Computed values

| formula | space group | case | method | result | observed |
|---|---|---|---|---|---|
| orthorhombic Cd5MgAs4 | Pbca | - | HSE06 | calculated electronic band gap 0.58 eV | - |
| monoclinic GaZnGeN3 | P2_1 | - | r2SCAN | E_form -0.42 eV/atom | - |
| half-Heusler SnAuMg | - | - | r2SCAN+rVV10 | volume 22.0 Å³ per atom | volume = 21.95 Å³/atom (diffraction) |
| triclinic ThLa2SrB4O12 | P-1 | temperature: 300 | Boltzmann equation in PET-MAD, on a structure that the potential relaxed and DFT didn't | κC/(κP + κC) at 300 K (phonon BTE, ML potential) 57.45 %; proportion of heat-carrying phonon scattering due to 4-phonon interactions at 300 K (Peierls-Boltzmann equation, machine-learning force field) 18.1 %; MFP below which phonons contribute 50% of κ_lat at 300 K (ML potential, BTE) 2.0 nm; phonon thermal conductivity along a at 300 K from the BTE with MLIP force constants 1.02 W/(m K); κL along b at 300 K (BTE, MLIP) 0.82 W/(m K); c-axis κ_lat at 300 K from Boltzmann transport with a machine-learned force field 0.99 W/(m K) | - |